DFT results

r²SCAN run on Ag₁₆Hg₈PtGe₇O₃₂ (#1) finished: density ρ = 8.02 g/cm^3, energy relative to competing phases = 92 meV per atom, cohesive energy per atom = 3.41 eV atom⁻¹
r²SCAN run on LaY (#194), (0001) face (remark: on the La side of (0001), next to La) finished: ΔE‡_diss from CH₄(g) (r²SCAN) = 0.845 eV, transition-state energy ETS for dissociative adsorption of CH₄ (r²SCAN) = 0.84 eV, E_ads(dissociated CH₄, adjacent fragments, r2SCAN) = -0.74 eV
r2SCAN+rVV10 run on ZrGeO₄ (#88), (001) face finished: ionisation energy = 7.85 eV
r²SCAN run on Hf4SnC3 (P63/mmc) finished: ΔEf = -0.98 eV atom⁻¹
r2SCAN+rVV10 run on Sc₂RuAu (#225), (110) face finished: γ_surf = 1.68 J m-2
r2SCANh run on Y₇IrV₈O₃₂ (#82) (remark: the magnetic order is undecided) finished: site magnetic moment (max.) = 2.48 μB, saturation magnetisation μ_0M_s = 0.08 T
r2SCAN+rVV10 run on C₆ON₄ (#14) finished: density ρ = 1.56 g/cm^3, energy relative to competing phases = 761 meV per atom, cohesive energy per atom = 5.65 eV atom⁻¹
r2SCAN, with faces that a learned potential relaxed and DFT didn't run on BaZn₂O₃ (#71) finished: formation energy of a 5 nm nanoparticle from MLIP-relaxed slabs (no DFT relaxation) = -1.920 eV atom⁻¹
the study of a defect (r2SCAN+rVV10, against HSE06's band edges) run on MgZn2Te3 (Cc), interstitial Cu finished: E_form (mid-gap Fermi level, growth conditions favoring the defect) = 1.49 eV, formation energy of the interstitial with the Fermi level at midgap, referenced to the pure element = 1.49 eV
r²SCAN run on Ba₈ZrNb₁₉O₃₆ (#123) finished: density ρ = 6.82 g/cm^3, energy relative to competing phases = 2 meV per atom, cohesive energy per atom = 6.70 eV atom⁻¹, D(EF) = 0.14 per eV per atom
r2SCAN+rVV10 run on ZnAlAsS (Pmn21) finished: density ρ = 3.95 g/cm^3, energy relative to competing phases = 0 meV per atom, cohesive energy per atom = 3.68 eV atom⁻¹
r²SCAN run on ZrNiIr (Imma), (100) surface, no spin finished: workfunction = 4.30 eV
HSEsol run on Cd₈Al₈BiSb₇Te₈ (#1) finished: mean atomic volume = 31.2 Å3/atom
DD-r2SCANH with spin-orbit coupling run on LiCuGa₂Te₄ (#82) finished: smallest vertical gap relative to the band gap Eg, both from DD-r2SCANH = 0.06 eV
r²SCAN run on K₃Au₃Ga (#12), neutral potassium-site vacancy finished: change in total cell magnetization due to one vacancy = 0.00 μB
r²SCAN run on GaSbO₂ (#194), spin polarization neglected finished: ΔEf = -1.40 eV atom⁻¹
the study of a defect in HSE06 (with r2SCAN+rVV10's lattice and size correction) run on MgBeTe₂ (#122), arsenic atom occupying a magnesium lattice site finished: donor ionisation energy EC − ED calculated with HSE06 = 1.45 eV, acceptor transition level of the defect above the valence band maximum (HSE06) = 1.68 eV, HSE06-calculated depth ΔE of the deepest defect level from the closer of Ec and Ev = 1.39 eV
r²SCAN run on Ru₂BeGe (#225) finished: total magnetic moment per atom = 0.00 μB/atom
r²SCAN run on half-Heusler ThRhSb finished: ion-clamped dielectric constant (r²SCAN) = 17.99
r²SCAN run on Sr2Ni5Cu12 (R-3m) finished: incompressibility = 114 GPa
r2SCAN+rVV10 run on SnS₂ (#122), (100) face finished: electron affinity (semilocal DFT) = 4.79 eV, ionisation potential from a semi-local functional = 6.93 eV; vs observed: SnS2 (P-3m1): electron affinity = 4.16 eV (single crystal, 300 K, slight surface contamination, possible band bending, XPS and IPES), ionisation energy = 6.44 eV (single crystal, 300 K, slight surface contamination, possible band bending, XPS)
r2SCAN+U run on SmCrGeO₅ (#55) finished: density ρ = 6.48 g/cm^3, energy relative to competing phases = -32 meV per atom
r²SCAN run on Ce₂MgNi₂ (#127) finished: mean atomic volume = 20.4 Å3/atom
an estimate of Ce³⁺'s light (PBEsol ΔSCF and a learned potential's force constants) run on Gd₂SCl₄ (#15) finished: estimated Ce³⁺ Stokes shift = 0.16 eV, estimated PL linewidth of each Ce(III) doublet component at T = 300 K = 159 meV
HSE06 run on Ca₁₆Mg₇ReBi₁₆ (#1) finished: theoretical E_gap = 0.60 eV
OFR2 run on Ni3Rh2 (Immm) finished: mean atomic volume = 11.9 Å3/atom
r²SCAN run on Cu4Al3 (Pm) finished: theoretical E_gap = 0.00 eV; vs observed: Cu4Al3 (monoclinic): band gap = 0 eV (metallic, no gap)
r2SCAN+rVV10 run on Mg₃Hg₁₂WS₁₆ (#217), (112) face finished: γ_surf = 0.31 J m-2
HSE06 run on LaZnSbO (P4/nmm) finished: total magnetic moment per atom = 0.00 μB/atom
r2SCAN+U run on CaMo₂O₄ (#227), neutral oxygen-site vacancy finished: change in total cell magnetization due to one vacancy = 0.00 μB
HSE06 run on BeCdSi₂P₄ (#5), spin polarization neglected finished: theoretical Eg (direct) = 2.04 eV, density ρ = 3.34 g/cm^3
RPBE run on Mg2Rh3In (Cmmm), (100) surface, slab: large finished: adsorption energy of CO calculated with the RPBE functional = -2.04 eV